First-principles data

Q: What does HSE06 give for Tl3AsO3 [R3m]?
A: The theoretical min. direct gap is 2.758 eV.

Q: What does PBEsol give for ZnSiCS [P3m1]?
A: The theoretical min. direct gap is 2.172 eV.

Task: estimate the PW91 result for the indium gallium oxide In$_{3}$GaO$_{6}$ [R3].
Answer: theoretical min. direct gap 1.271 eV

Q: What does PBE+D3(BJ) give for the indium gallium oxide InGa$_{3}$O$_{6}$ [Cm] (under 3 GPa pressure)?
A: The theoretical min. direct gap is 1.898 eV.
When In0.5Ga1.5O3 (alloy, monoclinic beta-Ga2O3 type (dominant), C2/m) is measured, the band gap is 4.55 eV (film).

Q: What does HSE06 give for a sheet of ZrSSe?
A: The theoretical min. direct gap is 2.078 eV.

Q: What does LDA give for TiSiO$_{4}$ [Cmmm] (ε = +2% along [001], all other strain components zero)?
A: The theoretical min. direct gap is 0.957 eV.

Q: What does r2SCAN give for FeSi-type RuGe?
A: The theoretical min. direct gap is 0.316 eV.
Experiment gives it a band gap of 0.15 eV (B20 cubic, ceramic, electrical resistivity).

Q: What does HSE06 give for LiCl [P63mc]?
A: The theoretical min. direct gap is 7.338 eV.
As measured, LiCl (Fm-3m) has a band gap of 9.4 eV.

Q: What does PBE give for wurtzite AlN [P63mc] (at 9 GPa)?
A: The theoretical min. direct gap is 4.363 eV.
Measurements on AlN (2H, P63mc) at ambient pressure find a band gap of 6.2 eV (direct).

Task: estimate the PW91 result for Cd$_{2}$ZnS$_{2}$Se [Imm2] (-1.2% uniaxial strain parallel to [010]).
Answer: theoretical min. direct gap 1.166 eV

Task: estimate the PBE result for a freestanding sheet of BN.
Answer: theoretical min. direct gap 4.672 eV

Q: What does PBEsol give for the thallium lutetium sulfide TlLuS$_{2}$ [R-3m] (+1% uniaxial strain parallel to [0001])?
A: The theoretical min. direct gap is 2.346 eV.

Task: estimate the LDA result for ScZnInO4 [R3m] (+3% biaxial strain in the (0001) plane).
Answer: theoretical min. direct gap 1.616 eV

Task: estimate the PBE0@PBE result for HfZrS4 [P2/m] (-2% biaxial strain in the (100) plane).
Answer: theoretical min. direct gap 2.414 eV

Task: estimate the revPBE+SOC result for a sheet of GeSb2Te4.
Answer: theoretical min. direct gap 0.696 eV

Q: What does GW (G0W0 from PBE) give for BiSbO$_{4}$ [Cmmm]?
A: The theoretical min. direct gap is 2.709 eV.

Q: What does PBE0@PBE give for a freestanding sheet of indium gallium sulfide InGaS$_{2}$?
A: The theoretical min. direct gap is 3.633 eV.

Task: estimate the HSE06@PBE result for Sb$_{2}$SSeI$_{2}$ [Pmn2$_{1}$] (+5.4% shear, axes [100] and [001]).
Answer: theoretical min. direct gap 2.108 eV

Task: estimate the AM05 result for CsLuTi2O6 [Amm2] (at 3 GPa).
Answer: theoretical min. direct gap 2.866 eV

Q: What does HSEsol give for YLaTaNbO$_{8}$ [P2]?
A: The theoretical min. direct gap is 5.197 eV.

Q: What does HSE06 give for Y$_{2}$Se$_{2}$Te [I-4m2] (under 6 GPa pressure) (remark: doubtful: the step to a band edge, which was taken from another method's bands, may not hold here)?
A: The theoretical min. direct gap is 0.844 eV.

Task: estimate the PBE result for the magnesium aluminum oxide MgAl$_{2}$O$_{4}$ [Fd-3m] (at the lattice parameters of MgGa$_{2}$O$_{4}$).
Answer: theoretical min. direct gap 4.490 eV

Task: estimate the HSE06 result for rock salt CsCl (-2% uniaxial strain parallel to [110]).
Answer: theoretical min. direct gap 6.332 eV
Experiment gives unstrained CsCl (Pm-3m) a band gap of 8.3 eV.

Task: estimate the SCAN result for the silver indium scandium oxide Ag$_{2}$InScO$_{4}$ [P-3m1].
Answer: theoretical min. direct gap 2.060 eV